{"compound": "face-centered cubic Hg", "space_group": "#225", "method": "MACE-MPA-0 (machine-learned potential)", "V/N [Å^3/atom]": 30.0, "measured": "Hg (P21/c): volume 45.13 Å³/atom (diffraction)"}
{"compound": "RbMg2AsSe", "space_group": "#119", "method": "r²SCAN+D3(BJ)", "electron effective mass [m_0]": 0.18}
{"compound": "ruthenium nickel silicide Ru3NiSi4", "space_group": "#146", "method": "GGA-PBE", "D(E) averaged from about 0.2 eV below to about 0.2 eV above E_F [states/eV per atom]": 0.678}
{"compound": "HfZr2SiO8", "space_group": "#10", "method": "SevenNet-l3i5 (machine-learned potential)", "bulk modulus B [GPa]": 218}
{"compound": "Mg3SSe2", "space_group": "#156", "method": "SevenNet-0 (machine-learned potential)", "V/N [Å^3/atom]": 25.7}
{"compound": "TiPBr", "space_group": "#156", "system": "-1.5% (0001) biaxial strain, out-of-plane dimension fixed", "method": "GW (G0W0@PBE)", "computed minimum direct energy gap [eV]": 1.786}
{"compound": "ordered InSe0.5S0.5", "space_group": "#160", "system": "under uniaxial strain of +0.75% in the [0001] direction", "method": "PET-OMat-S+D3(BJ) (machine-learned potential)", "V/N [Å^3/atom]": 27.9}
{"compound": "MgGeO3", "space_group": "#15", "method": "GGA-PBE", "electron effective mass [m_0]": 0.37}